DFT results

Measurements on unstrained Cu (Fm-3m) find a resistivity of 1.72 μΩ cm (bulk) and an electron–phonon coupling constant of 0.08 (femtosecond pump-probe reflectivity). Measurements on unstrained Cu (fcc, Fm-3m) find a resistivity of 1.67 μΩ cm (293 K). We ran r²SCAN on cubic Cu (copper) (space group Fm-3m) (under biaxial strain of -2.4% in the (001) plane, other dimensions fixed) and found that its ab-plane electron-phonon resistivity at 300 K is 1.498 μΩ-cm, its phonon contribution to the c-axis resistivity at 300 K is 1.490 μΩ-cm, its electron-phonon mass enhancement parameter λ is 0.113 and its electron mean free path at 300 K is 44.21 nm. When In (I4/mmm) is measured, the resistivity is 8.33 μΩ cm (in the basal plane, 298 K), the resistivity is 8 μΩ cm (tetragonal, single crystal, along c, 298 K) and the electron–phonon coupling constant is 0.69 (by McMillan's formula, inverted McMillan formula from Tc and the Debye temperature). We ran r²SCAN on In (space group I4/mmm) and found that its ab-plane electron-phonon resistivity at 300 K is 10.10 μΩ-cm, its phonon contribution to the c-axis resistivity at 300 K is 10.72 μΩ-cm, its electron-phonon mass enhancement parameter λ is 1.243 and its electron mean free path at 300 K is 7.258 nm. We ran PBEsol on CuAl2-type In2Ag ((001) plane strained biaxially by +1%) and found that its ab-plane electron-phonon resistivity at 300 K is 10.41 μΩ-cm, its phonon contribution to the c-axis resistivity at 300 K is 11.12 μΩ-cm, its electron-phonon mass enhancement parameter λ is 0.638 and its electron mean free path at 300 K is 9.449 nm. We ran PBEsol on tetragonal Cu2LuSi2 (space group I4/mmm) (constrained to the CaCu2Si2 lattice) and found that its ab-plane electron-phonon resistivity at 300 K is 12.07 μΩ-cm, its phonon contribution to the c-axis resistivity at 300 K is 10.72 μΩ-cm, its electron-phonon mass enhancement parameter λ is 0.275 and its electron mean free path at 300 K is 13.86 nm. Measurements on Ag (Fm-3m) find a resistivity of 1.61 μΩ cm (bulk), a resistivity of 1.6 μΩ cm (bulk) and an electron–phonon coupling constant of 0.13 (recommended thermodynamic lambda). When 4H-silver (space group P6_3/mmc) (relaxed from P63/mmc) is calculated with r²SCAN, the ab-plane electron-phonon resistivity at 300 K is 1.918 μΩ-cm, the phonon contribution to the c-axis resistivity at 300 K is 1.916 μΩ-cm, the electron-phonon mass enhancement parameter λ is 0.150 and the electron mean free path at 300 K is 46.07 nm. As measured, NbN (Fm-3m) at ambient pressure has an electron–phonon coupling constant of 0.906 (by McMillan's formula). As measured, NbN (phase not stated) at ambient pressure has a resistivity of 78 μΩ cm. We ran PBEsol on WC-type niobium nitride (under 4.5 GPa pressure) (remark: doubtful) and found that its ab-plane electron-phonon resistivity at 300 K is 26.14 μΩ-cm, its phonon contribution to the c-axis resistivity at 300 K is 36.20 μΩ-cm, its electron-phonon mass enhancement parameter λ is 0.103 and its electron mean free path at 300 K is 21.69 nm. We ran PBEsol on tetragonal TaHfC2 (space group P4/mmm) (1/1 superlattice) (remark: doubtful) and found that its ab-plane electron-phonon resistivity at 300 K is 16.56 μΩ-cm. We ran r²SCAN on hexagonal ReB2 (space group P63/mmc) (+1% uniaxial strain along [0001]) and found that its ab-plane electron-phonon resistivity at 300 K is 13.18 μΩ-cm, its phonon contribution to the c-axis resistivity at 300 K is 3.120 μΩ-cm, its electron-phonon mass enhancement parameter λ is 0.238 and its electron mean free path at 300 K is 16.80 nm.